DFT results

BiLi$_{2}$NaBr$_{6}$ in No. 148 (+2.25% biaxial strain in the (0001) plane) was studied in PET-MAD-S 1.6+D3(BJ) (machine-learned potential), where its atomic volume equals 28.8 A^3/atom.
rock-salt CdS in No. 225 was studied in GGA-PBEsol, where its atomic volume equals 19.8 A^3/atom. In experiments on CdS (F-43m), the volume is 24.81 Å³/atom (diffraction).
Within AM05, Si$_{3}$C in No. 31 (-1.5% biaxial strain in the (100) plane, other dimensions held) is found to have a DOS near E$_{F}$ (about ±0.2 eV) of 0.113 states/eV per atom, a strain energy of 7.514 meV/atom and an average in-plane stress (tensile positive) of -5.644 GPa.
PbSn$_{4}$Te$_{5}$ in No. 79 was studied in PET-OMat-S (machine-learned potential), where its E$_{form}$ equals -0.32 eV/atom.